Q: What does DFT-HSE06 give for velikite (Cu2HgSnS4)?
A: The theoretical bandgap energy is 0.81 eV.
When it is measured, the band gap is 0.9 eV (powder, diffuse reflectance).

Task: estimate the HISS result for CdZn2SeTe2 (P2).
Answer: theoretical bandgap energy 1.41 eV

Task: estimate the revTPSS result for Ti2HgIBr3 (No. 8).
Answer: theoretical bandgap energy 0.20 eV

Q: What does vdW-DF-C09 give for MgZn4Se2STe2 (Cm)?
A: The theoretical bandgap energy is 1.31 eV.

Q: What does DFT (LDA) give for Ge5Si3 (Cm) (-2% biaxial strain in the (010) plane) (remark: doubtful: the gap is so narrow that the bands may be crossed or inverted)?
A: The theoretical bandgap energy is 0.09 eV.

Task: estimate the DFT-HSE06 result for ilmenite-type ZnGeO3 (R-3).
Answer: theoretical bandgap energy 4.44 eV

Q: What does DFT-HSE06 give for Cs2KTlF4 (Cm)?
A: The theoretical bandgap energy is 5.14 eV.

Q: What does DFT-PBEsol give for MgCu2Ga (P4/mmm)?
A: The theoretical bandgap energy is 0.00 eV.

Task: estimate the HISS result for ordered RbAgSe0.5Te0.5 (No. 187).
Answer: theoretical bandgap energy 1.05 eV

Q: What does revPBE0 give for Sc2GeS4 (No. 12)?
A: The theoretical bandgap energy is 1.66 eV.

Q: What does HISS give for AgCu5 (P4/mmm)?
A: The theoretical bandgap energy is 0.00 eV.

Q: What does DFT-HSE06 give for Sc2PdCu2 (No. 139)?
A: The theoretical bandgap energy is 0.00 eV.

Task: estimate the DFT-HSE06 result for ZrNbRe2 (No. 123) ([100], [001] shear strain component = +1.12%).
Answer: theoretical bandgap energy 0.00 eV

Task: estimate the DFT-HSE06 result for Ag2ScGe (P4/mmm).
Answer: theoretical bandgap energy 0.00 eV

Task: estimate the DFT-PBEsol result for V3W (No. 225).
Answer: theoretical bandgap energy 0.00 eV

Q: What does r²SCAN+SOC give for ordered Zn0.25Cd0.5Hg0.25S0.75Se0.25 (No. 6)?
A: The theoretical bandgap energy is 0.83 eV.